- MgZnO2 (space group I41/amd), temperature: 300, bands: hse06, carriers: holes, doping: 19: derived from HSE06 and from r2SCAN's bands fitted to HSE06's (with spin-orbit coupling) calculated band gap with spin-orbit coupling 3.75 eV; vs experiment: MgZnO2 (alloy, P63mc): band gap = 4.5 eV (film)
- ZnBe4S5 (space group C2): derived from HSE06 and from r2SCAN's bands fitted to HSE06's (with spin-orbit coupling) calculated band gap with spin-orbit coupling 4.07 eV
- Sr6Pb2SnSe9 (space group Cm): HSE06 calculated band gap with spin-orbit coupling 2.00 eV
- SrH2 (space group Fm-3m), temperature: 300, carriers: holes, doping: 19: derived from HSE06 and from r2SCAN's bands with HSE06's correction to the gap (with spin-orbit coupling) calculated band gap with spin-orbit coupling 1.79 eV
- sulvanite Cu3NbSe4 (space group P-43m): derived from HSE06 and from r2SCAN's bands fitted to HSE06's (with spin-orbit coupling) calculated band gap with spin-orbit coupling 2.23 eV; vs experiment: band gap = 2.17 eV (powder, diffuse reflectance edge)
- BaCdAsI (space group P-3m1), temperature: 300, bands: hse06, carriers: electrons, doping: 19: derived from HSE06 and from r2SCAN's bands fitted to HSE06's (with spin-orbit coupling) calculated band gap with spin-orbit coupling 1.09 eV
- BeGa2Te4 (space group I-4): derived from HSE06 and from r2SCAN's bands with HSE06's correction to the gap (with spin-orbit coupling) calculated band gap with spin-orbit coupling 1.31 eV
- Ca7Mg5Te4O24 (space group R3): HSE06 calculated band gap with spin-orbit coupling 4.67 eV
- zincblende cadmium sulfide: derived from HSE06 and from r2SCAN's bands fitted to HSE06's (with spin-orbit coupling) calculated band gap with spin-orbit coupling 2.08 eV; vs experiment: band gap = 2.5 eV
- LuSI (space group R-3m), temperature: 300, carriers: holes, doping: 19: r2SCAN's bands with HSE06's correction to the gap (with spin-orbit coupling) calculated band gap with spin-orbit coupling 3.13 eV
- CuAu-ordered copper aluminum diselenide, temperature: 300, carriers: holes, doping: 19: derived from HSE06 and from r2SCAN's bands with HSE06's correction to the gap (with spin-orbit coupling) calculated band gap with spin-orbit coupling 1.87 eV; vs experiment: CuAlSe2 (I-42d): band gap = 2.7 eV
- PtI2 (platinum(II) iodide) (space group C2/m), temperature: 300, carriers: electrons, doping: 19: derived from HSE06 and from r2SCAN's bands with HSE06's correction to the gap (with spin-orbit coupling) calculated band gap with spin-orbit coupling 1.44 eV
- Sr4SnTe5 (space group Imm2), gap: HSE06, wavelength: 589, thickness: 500: HSE06 (with r2SCAN's spin-orbit coupling added) calculated band gap with spin-orbit coupling 1.14 eV, calculated excess of the least direct gap over the band gap with spin-orbit coupling 0.00 eV
- Pb3TiO6 (space group Pm): HSE06 calculated band gap with spin-orbit coupling 2.14 eV
- half-Heusler HfIrSb, temperature: 300, carriers: electrons, doping: 19: r2SCAN's bands with HSE06's correction to the gap (with spin-orbit coupling) calculated band gap with spin-orbit coupling 1.52 eV
- CsRbPtC2 (space group P3m1), temperature: 300, carriers: holes, doping: 19: r2SCAN's bands with HSE06's correction to the gap (with spin-orbit coupling) calculated band gap with spin-orbit coupling 1.71 eV
- Ca13Mg8Te7O42 (space group R3): HSE06 calculated band gap with spin-orbit coupling 5.01 eV
- CuBe2BS4 (space group Pmn21), temperature: 300, carriers: holes, doping: 19: r2SCAN calculated band gap with spin-orbit coupling 2.80 eV
- MgBeGeSe4 (space group I-4), temperature: 300, carriers: holes, doping: 19: derived from HSE06 and from r2SCAN's bands with HSE06's correction to the gap (with spin-orbit coupling) calculated band gap with spin-orbit coupling 2.48 eV
- cubic spinel zinc gallate, temperature: 300, bands: hse06, carriers: holes, doping: 19: derived from HSE06 and from r2SCAN's bands fitted to HSE06's (with spin-orbit coupling) calculated band gap with spin-orbit coupling 4.40 eV
- CaAlTeBr3 (space group P3m1), temperature: 300, carriers: holes, doping: 19: r2SCAN's bands with HSE06's correction to the gap (with spin-orbit coupling) calculated band gap with spin-orbit coupling 3.23 eV
- NaBiTi2O6 (space group R3): HSE06 calculated band gap with spin-orbit coupling 3.89 eV, energy above competing phases 16 meV/atom; vs experiment: Bi0.5Na0.5TiO3 (rhombohedral perovskite, R3c): band gap = 3.3 eV
- demicheleite-(Cl) (bismuth sulfochloride), temperature: 300, bands: hse06, carriers: electrons, doping: 19: derived from HSE06 and from r2SCAN's bands fitted to HSE06's (with spin-orbit coupling) calculated band gap with spin-orbit coupling 1.91 eV; vs experiment: band gap = 1.89 eV (SbSI type)
- LuHI2 (space group R3m), temperature: 300, carriers: holes, doping: 19: derived from HSE06 and from r2SCAN's bands with HSE06's correction to the gap (with spin-orbit coupling) calculated band gap with spin-orbit coupling 3.57 eV